tetragonal CCsPTi2 (P4mm, tetragonal) | PET-MAD-S 1.6 (machine-learned potential) | heat of formation -0.56 eV per atom
cubic GeSe | rSCAN | heat of formation -0.14 eV per atom [expt.: GeSe (Pnma): formation enthalpy -50.3 kJ/mol, or -0.261 eV/atom (298.15 K, fluorine combustion calorimetry)]
monoclinic Mn2STe (Cm, monoclinic) | MACE-MPA-0 (machine-learned potential) (remark: doubtful: it relaxed to a cell whose proportions differ from the given one's by over 8%) | heat of formation -0.30 eV per atom
HfVSi2 (R-3m) | r2SCAN | heat of formation -0.33 eV per atom
tetragonal AlAs2In6P5 (I4mm, tetragonal) | PBEsol | heat of formation -0.06 eV per atom
chalcopyrite MgN2Si | PBEsol | heat of formation -1.25 eV per atom
CdZnO2 (R-3m) | PBE | heat of formation -1.09 eV per atom
MgAl4ZrN6 (Cm) | PBEsol | heat of formation -1.43 eV per atom
orthorhombic ITl (Cmcm, orthorhombic) | r2SCAN+rVV10 | heat of formation -0.92 eV per atom [expt.: formation enthalpy -124.2 kJ/mol (298 K)]
NaAsF4 (Cmmm) | PBE (remark: doubtful: it includes the strain energy of another functional's geometry) | heat of formation -2.24 eV per atom
hexagonal InTe (P-6m2, hexagonal) | PBE (remark: doubtful: it includes the strain energy of another functional's geometry) | heat of formation -0.33 eV per atom [expt.: InTe (I4/mcm): formation enthalpy -71.2 kJ/mol (298.15 K, direct synthesis in a calorimetric bomb)]
PbCaFeNbO6 (F-43m) | PBE | heat of formation -2.04 eV per atom
trigonal GaInSb2 (P3m1, trigonal) | PBE | heat of formation -0.11 eV per atom
LaRu3Pb2 (P6/mmm) | vdW-DF2 (remark: doubtful: it includes the strain energy of another functional's geometry) | heat of formation 0.48 eV per atom
trigonal C2SiTi (P3m1, trigonal) | PBE | heat of formation -0.12 eV per atom
cubic I6KPtRb (F-43m, cubic) | MACE-MPA-0 (machine-learned potential) | heat of formation -0.94 eV per atom
ScHf2TaO8 (I-4) | SCAN (remark: doubtful: it includes the strain energy of another functional's geometry) | heat of formation -3.66 eV per atom
orthorhombic C2MoW (Pmm2, orthorhombic) | PBE (remark: doubtful: it includes the strain energy of another functional's geometry) | heat of formation -0.20 eV per atom
cubic MoO6Sr2V (Fm-3m, cubic) | LAK (remark: not the ground state; doubtful: it includes the strain energy of another functional's geometry) | heat of formation -2.88 eV per atom
monoclinic Mg5PbS2Se4 (Cm, monoclinic) | r2SCAN+rVV10 (remark: doubtful: it includes the strain energy of another functional's geometry) | heat of formation -1.32 eV per atom
tetragonal MgS2Sn (P4mm, tetragonal) | rev-vdW-DF2 | heat of formation -0.80 eV per atom
cubic Ge4Si3Ti (P-43m, cubic) | PBE | heat of formation 0.24 eV per atom
orthorhombic F5Fe4Se3 (Cmcm, orthorhombic) | PBEsol (remark: not the ground state) | heat of formation -1.05 eV per atom
monoclinic AsNb3P2 (Cm, monoclinic), Cm atomic arrangement with 42% mixed pairs | PBEsol | heat of formation -0.99 eV per atom